Computed values

Compound, Symmetry, System, Method, Remark, Result, experiment
wurtzite GaP, "P63mc, No. 186", -, HSE06 hybrid DFT, -, theoretical direct band gap 2.105 eV, "GaP (P63mc): band gap = 2.19 eV (nanostructure, film, 10 K, photoluminescence excitation)"
WMoS4, -, "nanosheet, -1% uniaxial strain in its plane, at right angles to a shortest lattice vector", MS2, -, IP 6.01 eV, -
tetragonal HgS, "I4/mmm, No. 139", -, PET-OMAD-S (machine-learned potential), doubtful: it includes the strain energy of another functional's geometry, ΔH_f -0.06 eV atom⁻¹, "HgS (α (cinnabar), P3121): formation enthalpy = -58.2 kJ/mol (298 K)"
Bi5SbTe6, P3m1, -, GFN1-xTB (tight binding), -, lowest optical phonon frequency at Γ (imaginary shown as negative) 15.18 cm-1, -